Calculated properties

According to PET-OMat-S (machine-learned potential), ScCo (Pm-3m) has a volume of 15.2 Å³ per atom. When it is measured, the volume is 15.55 Å³/atom (diffraction).

According to PBEsol, half-Heusler TiIrSb (+1.2% uniaxial strain along [110]) has a volume of 19.1 Å³ per atom.

At the MACE-MPA-0+D3(BJ) (machine-learned potential) level, Sr2In2Si2PN5 (P1) shows a volume of 15.8 Å³ per atom.

At the SG4 level, W2GaC (Cm) shows a volume of 13.0 Å³ per atom.

According to r2SCAN+rVV10, HfZrS2Te2 (P-3m1) has a volume of 26.4 Å³ per atom.

According to r2SCAN, Fr3At2IBr3Cl3 (Cm) has a volume of 40.8 Å³ per atom.

According to r2SCAN, Ti<sub>4</sub>IrCu (P4/mmm, tetragonal) has a volume of 15.3 Å³ per atom.

At the HSE06 level, Ta<sub>2</sub>Nb<sub>5</sub> (I4/mmm, tetragonal) shows a volume of 17.9 Å³ per atom.

At the r2SCAN level, MgLuZn (P-62m, hexagonal) shows a volume of 21.3 Å³ per atom.

At the PBEsol level, Au4AgSn3 (Pmm2) (-1% uniaxial strain along [001]) shows a volume of 21.7 Å³ per atom.

According to SevenNet-0+D3(BJ) (machine-learned potential), Ga<sub>6</sub>N<sub>5</sub>As (P31m, trigonal) has a volume of 13.1 Å³ per atom.

At the vdW-DF-cx level, PdGeTe<sub>4</sub> (P2/m, monoclinic) shows a volume of 26.8 Å³ per atom.

According to r2SCAN+SOC, In<sub>2</sub>PSb (R3m, rhombohedral) has a volume of 30.3 Å³ per atom.

According to r2SCAN, ZrTiCo<sub>2</sub>Si<sub>2</sub> (Imma, orthorhombic) has a volume of 14.1 Å³ per atom.

At the HSE06 level, ZnHgS<sub>2</sub> (Pmn2<sub>1</sub>, orthorhombic) (+0.75% biaxial strain in the (001) plane) shows a volume of 24.0 Å³ per atom.

At the r2SCAN+SOC level, Fr<sub>2</sub>AsCl<sub>5</sub> (I4mm, tetragonal) shows a volume of 36.8 Å³ per atom.

At the HISS level, TaNi<sub>6</sub>Cd (P4/mmm, tetragonal) shows a volume of 12.1 Å³ per atom.

At the rigid-ion Morse (force field) level, Mg<sub>5</sub>Zn<sub>2</sub>O<sub>7</sub> (I4/mmm, tetragonal) (at 2.5 GPa) shows a volume of 9.3 Å³ per atom.

At the HSE06 level, SnGe3RuP4 (P1) shows a volume of 18.9 Å³ per atom.

According to PBEsol, MgZn<sub>4</sub>Te<sub>2</sub>Se<sub>3</sub> (P1, triclinic) has a volume of 25.3 Å³ per atom.

At the rVV10 level, PdTeO<sub>3</sub> (P2<sub>1</sub>/m, monoclinic) (+0.5% biaxial strain in the (001) plane) shows a volume of 15.7 Å³ per atom.

According to PBEsol, Ga<sub>2</sub>Al<sub>2</sub>N<sub>3</sub>As (P3m1, trigonal) (at 5 GPa) has a volume of 12.7 Å³ per atom.

At the PBEsol level, Ba<sub>2</sub>LaAsO<sub>6</sub> (C2/m, monoclinic) shows a volume of 14.6 Å³ per atom.

According to r2SCAN, Cd<sub>2</sub>AsP<sub>3</sub> (C2, monoclinic) has a volume of 23.1 Å³ per atom.

At the AM05 level, germanium disulfide (GeS<sub>2</sub>) (P4<sub>1</sub>2<sub>1</sub>2, tetragonal) shows a volume of 24.2 Å³ per atom. In the lab, GeS2 (I-42d) shows a volume of 22.88 Å³/atom (diffraction).

At the PET-MAD-S 1.6+D3(BJ) (machine-learned potential) level, MgCdZn<sub>2</sub>O<sub>4</sub> (I-42m, tetragonal) shows a volume of 12.6 Å³ per atom.

At the MACE-MPA-0 (machine-learned potential) level, Ti<sub>4</sub>Rh (R-3m, rhombohedral) shows a volume of 16.0 Å³ per atom.

According to EAM (force field), Cu<sub>2</sub>Ag (P-3m1, trigonal) has a volume of 14.0 Å³ per atom.

At the MACE-MPA-0 (machine-learned potential) level, Rh2O3(II)-type gallium oxide (+0.5% biaxial strain in the (010) plane) shows a volume of 9.8 Å³ per atom. As measured, unstrained Ga2O3 (C2/m) has a volume of 10.44 Å³/atom (273 K, diffraction).

At the LDA level, ZnAu<sub>3</sub> (Pm-3m, cubic) shows a volume of 15.9 Å³ per atom. Experimentally, ZnAu3 (Cmce) has a volume of 16.26 Å³/atom (diffraction).

At the PBEsol+D3(BJ) level, Na<sub>2</sub>ZnO<sub>2</sub> (I4/mmm, tetragonal) shows a volume of 13.5 Å³ per atom.

According to HSE06, Cu2CdGeSSe3 (Cm) (at 3 GPa) has a volume of 21.6 Å³ per atom.